InAlAsP (space group Pmm2), -1% biaxial strain in the (001) plane by PBEsol → lattice constant a 4.026 Å, lattice constant b 4.051 Å, lattice constant c 5.829 Å, density 4.326 g/cm³, mean distance to the nearest neighbour 2.443 Å, shortest distance from As to its first shell of neighbours 2.452 Å
Sr2H3I (space group P-3m1), +1% uniaxial strain along [1-100] by r2SCAN (remark: doubtful) → mean electron mass 0.56 electron masses
Au2PdInSn4 (space group P2/m), +1.5% biaxial strain in the (001) plane by r2SCAN → volume 24.0 Å³ per atom
Ir2TlPb2 (space group P-3m1), -1.2% uniaxial strain along [0001] by PBEsol → mean transverse strain 0.531 %
BaSc2Zr (space group P-6m2) by PET-OMat-S (machine-learned potential) → shear modulus (Hill average) 11.39 GPa, Young's modulus (Hill average) 30.99 GPa, elastic constant C11 68.73 GPa, elastic constant C12 33.81 GPa, elastic constant C13 17.33 GPa, elastic constant C33 61.75 GPa
HfVN2 (space group Pmmm), -0.75% biaxial strain in the (001) plane by SevenNet-0 (machine-learned potential) → energy relative to the unstrained cell 2.007 meV/atom, mean in-plane stress, positive in tension -4.181 GPa
wurtzite GaSb (space group P63mc) by PBE+D4 (remark: without LO-TO splitting) → top optical phonon 225 cm⁻¹ [measured: GaSb (F-43m): highest zone-centre phonon = 226 cm⁻¹ (by Raman scattering, on a bulk sample)]
cubic perovskite yttrium monoaluminate by HSE06@PBE → calculated band gap 4.71 eV
NbP (niobium monophosphide) (space group I41md) by PBEsol → elastic constant C44 100.7 GPa, Poisson's ratio (Hill average) 0.269, longitudinal speed of sound in a polycrystal 7.270 km/s, transverse speed of sound in a polycrystal 4.088 km/s, elastic Debye temperature 542.6 K [measured: C44 = 109 GPa (tetragonal non-centrosymmetric, single crystal, 77 K, ultrasound pulse-echo)]
TiW3C2N2 (space group P3m1) by PBEsol → energy of formation -0.62 eV per atom
Li3Bi (trilithium bismuthide) (space group Fm-3m), at 2 GPa by PET-OMat-S (machine-learned potential) → volume 17.8 Å³ per atom
IrMoO5 (space group Amm2), +0.8% biaxial strain in the (001) plane by PBEsol → volume 13.1 Å³ per atom